DFT results

| Compound | Symmetry | Case | Method | V/N [Å^3/atom] | measured |
|---|---|---|---|---|---|
| Na₂Te₅ | C2/m | - | DFT-r2SCAN | 34.3 | - |
| BeZn₄S₂Se₃ | R3m | - | SG4 | 20.0 | - |
| YTlSe₂ | R3̄m | - | DFT-HSE06 | 29.2 | - |
| SrBi₂O₆ | P3̄1m | - | PET-OMat-S (machine-learned potential) | 16.8 | volume 15.77 Å³/atom (diffraction) |
| Cs₂VMnF₆ | Fm3̄m | - | LAK | 16.1 | - |
| TiNbMo₃Al | Amm2 | - | BEEF-vdW | 16.1 | - |
| Si₂Sb₂Te₅Se | P1 | - | rVV10 | 32.3 | - |
| indium(II) sulfide (InS) | Pnnm | under biaxial strain of +1% in the (100) plane | PET-OMat-S (machine-learned potential) | 26.4 | unstrained InS (Pnnm): volume 23.29 Å³/atom (diffraction) |
| HfNi₄Au | F4̄3m | - | r2SCAN+rVV10 | 12.7 | - |
| rhombohedral barium metatitanate | R3m | ε_[112̄0] = +1.5%, uniaxial | vdW-DF3-opt2 | 13.1 | unstrained BaTiO3 (R3m): volume 12.84 Å³/atom (diffraction) |
| MgTe | Fm-3m | +0.5% biaxial strain in the (001) plane | DFT-r2SCAN | 26.4 | unstrained MgTe (P63mc): volume 33.00 Å³/atom (diffraction) |
| TiV₄Mo₃ | P4/mmm | - | PET-OMat-S (machine-learned potential) | 14.6 | - |